Crystal; Symmetry; Method; Result; lab value
MnV3O5; P-1; r2SCAN+U; "largest atomic moment 3.91 μB; magnetisation 0.00 T; size of the spin polarisation at Fermi level 0.0 %; lead of parallel spins over the best other order -127.1 meV per magnetic atom"; -
Cs2LiRhCl6; Fm-3m; r2SCAN+rVV10; volume 25.0 Å³ per atom; -
Sr2MnN3; P-62m; a learned potential, on a structure that the potential relaxed and DFT didn't; "volume by a learned potential, on a structure that it relaxed and DFT didn't 16.01 Å³ per atom; formation energy by a learned potential, on a structure that it relaxed and DFT didn't -0.510 eV per atom; energy above rivals by a learned potential, on a structure that it relaxed and DFT didn't 246 meV per atom"; -
ZrPtP; P6_3/mmc; DFT (r2SCAN); calculated band gap 0.00 eV; -
Sr2GdBiO6; P2_1/c; DFT (r2SCAN); calculated least direct gap 2.78 eV; -
A7 phosphorus; -; DFT (PBE); volume 16.1 Å³ per atom; P (Cmce): volume 19.03 Å³/atom (293 K, diffraction)
Ca3PdBr4; P-3m1; r2SCAN+rVV10; volume 30.1 Å³ per atom; -
nickel aluminate; Imma; DFT (r2SCAN); "largest atomic moment 1.63 μB; magnetisation 0.00 T; lead of parallel spins over the best other order -10 meV per magnetic atom"; -